formula, space group, case, method, remark, result, measured
B2NP, P-6m2, -, DFT (LDA), -, lowest optical phonon frequency at Γ (imaginary shown as negative) -219.3 cm^-1, -
cubic WZn3, "Pm-3m, cubic", -, DFT (PBE), -, average DOS within approximately ±0.2 eV of the Fermi level 0.229 states/eV per atom; mean magnitude of the group velocity on the Fermi surface 5.906 10⁵ m/s; polycrystalline shear modulus in the Voigt-Reuss-Hill approximation 94.59 GPa; Hill-averaged Young's modulus 239.2 GPa; C11 257.6 GPa; C12 125.1 GPa, -
tetragonal ZnPbSe2, "P4mm, tetragonal", at 2 gigapascals, DFT (PBE), -, average DOS within approximately ±0.2 eV of the Fermi level 0.225 states/eV per atom; mean magnitude of the group velocity on the Fermi surface 5.610 10⁵ m/s, -
trigonal Hf5NbN6, "P-3m1, trigonal", (0001) in-plane biaxial strain of +1%, SCAN, -, average DOS within approximately ±0.4 eV of the Fermi level 0.305 states/eV per atom; E_strain 3.272 meV per atom; mean in-plane stress (negative in compression) 4.776 GPa, -
orthorhombic NiCu3, "Pmm2, orthorhombic", -, RPBE, doubtful, mean magnitude of the group velocity on the Fermi surface 4.456 10⁵ m/s, -
trigonal TiSiC2, "P3m1, trigonal", "P3m1 ordered phase, 12% dissimilar pairs", PET-OMat-S (machine-learned potential), -, energy relative to the ordered P63mc structure -89.68 meV per atom, -
hcp copper, "P63/mmc, hexagonal", -, DFT (PBE), without LO-TO splitting, highest optical phonon frequency at Γ 257 cm^-1, -
Co3RuGeSi3, R3, -, DFT (PBE), -, ΔHf -0.5 eV per atom, -
Na2Cl3, R-3c, -, MACE-MPA-0 (machine-learned potential), doubtful: it relaxed to a cell whose proportions differ from the given one's by over 8%, ΔHf -1.4 eV per atom, -
tetragonal strontium titanium trioxide, -, "ε_[001] = +1%, uniaxial", HSE06+D3(BJ)-ATM, -, calculated band gap 3.5 eV, "unstrained SrTiO3 (perovskite, I4/mcm): band gap = 3.26 eV (single crystal, 3 K, optical absorption)"
monoclinic Li2ScTaS4, "P2/m, monoclinic", lattice fixed to that of Li2ScTaSe4, DFT (PBE), -, calculated band gap 0.0 eV, -
monoclinic FeTaO4 (iron orthotantalate), "C2/m, monoclinic", -, PET-OMat-S (machine-learned potential), -, E − E(P21/c) -28.76 meV per atom, -
rock-salt stannous sulfide, -, -, DFT (PBE), -, bulk modulus K 55 GPa, SnS (alpha): bulk modulus = 36.6 GPa
tetragonal Ba2HfO4, "I4/mmm, tetragonal", -, DFT (PBEsol), -, bulk modulus K 122 GPa, -
rhombohedral InBSb2, "R3m, rhombohedral", -, DFT (r2SCAN), doubtful, mean magnitude of the group velocity on the Fermi surface 4.375 10⁵ m/s, -
TlI (thallium monoiodide), -, "nanosheet, in-plane strain: +6%, biaxial", DFT (LDA), -, E_strain 39.24 meV per atom; mean in-plane 2D stress (positive = tensile) 1.625 N/m, -
HfNbGe4, F222, -, r2SCAN+rVV10, doubtful: it includes the strain energy of another functional's geometry, ΔHf -0.4 eV per atom, -
TaNbN2, P3m1, -, DFT (PBEsol), -, average DOS within approximately ±0.2 eV of the Fermi level 0.249 states/eV per atom; mean magnitude of the group velocity on the Fermi surface 3.338 10⁵ m/s, -
orthorhombic MgCo3O4, "Amm2, orthorhombic", -, rigid-ion Morse (force field), not the ground state, atomic volume 13 Å3/atom, -
rock-salt zirconium(III) nitride, "Fm-3m, cubic", -, DFT (r2SCAN), -, atomic volume 12 Å3/atom, volume = 11.99 Å³/atom (diffraction)
In4P3As, Cm, +0.5% biaxial strain in the (001) plane, DFT (PBEsol), -, me* 0.03 m₀, -
monoclinic HfVO4, "P21/c, monoclinic", "ε_[010] = +1.6%, uniaxial", MACE-MPA-0 (machine-learned potential), -, atomic volume 12 Å3/atom, -
In3AlB2N6, Cm, on the lattice of Ga3AlB2N6, DFT (r2SCAN), -, me* 0.40 m₀, -
trigonal GeSi3O8, "P312, trigonal", -, DFT (r2SCAN), -, calculated band gap 5.4 eV, -